Crystal & Space group & Case & Theory & Remark & Result & expt. \\
\hline
trigonal Te & P3121 & (0001) surface, 4.0 Å film & PBEsol+D3 & doubtful: it includes the strain energy of another functional's geometry & surface energy 0.9 J/m2 & - \\
AlIn3S6 & R3 & - & PET-OMat-S+D3(BJ) (machine-learned potential) & - & bulk modulus 82 GPa & - \\
α-BiB3O6 & C2 & - & vdW-DF-cx & - & calculated widest gap near the Fermi level 3.878 eV; calculated gap between filled and empty levels 3.878 eV & band gap 4.55 eV (single crystal) \\
AsI3 & R-3 & - & PET-OMat-S+D3(BJ) (machine-learned potential) & - & formation energy -0.5 eV/atom & formation enthalpy -58.2 kJ/mol (298 K) \\
GdNaO2 & I4_1/amd & - & SevenNet-l3i5 (machine-learned potential) & - & volume 15 Å³/atom & volume 14.28 Å³/atom (diffraction) \\
4H-Ag (0001) & - & film thickness 11.7 Å & PW91 & - & density of states within about 0.2 eV of the Fermi level 0.290 states/eV per atom & - \\
alpha-SnSe & Pnma & two-dimensional structure, 1-layer-thick film & LDA & - & electron affinity 3.8 eV & SnSe (orthorhombic (GeS-type, Pnma)): electron affinity 4.03 eV ((100) face, photoemission plus optical absorption) \\
AlInY4N6 & P3m1 & substitutional C on the N site (site 3 of 6), 16.7% C doping & r2SCAN & - & net spin moment of the cell 1 μB; largest spin moment on one atom 0.436 μB & - \\